DFT (PBE) run on orthorhombic TiWO₅ (space group Amm2, No. 38), +1.2% biaxial strain in the (001) plane finished: strain-induced change in total energy = 5.525 meV atom⁻¹, average in-plane stress (tensile positive) = 5.729 GPa
DFT (PBEsol) run on triclinic AuAlPt₂F₁₂ (space group P1̄, No. 2) finished: theoretical smallest direct gap = 0.920 eV
SCAN run on zinc-blende aluminum phosphide (space group F4̄3m, No. 216) finished: heat of formation = -0.76 eV per atom [lab value: formation enthalpy -166.5 kJ/mol (single crystal, 298 K)]
PBE0@PBE run on hexagonal Ga₂TeSe (space group P6₃mc, No. 186), +3% biaxial strain in the (0001) plane (remark: doubtful: the step to a band edge, which was taken from another method's bands, may not hold here) finished: theoretical smallest direct gap = 0.514 eV [lab value: GaTe0.5Se0.5 (alloy, monoclinic, C2/m): band gap 1.8 eV (nanostructure, photoluminescence)]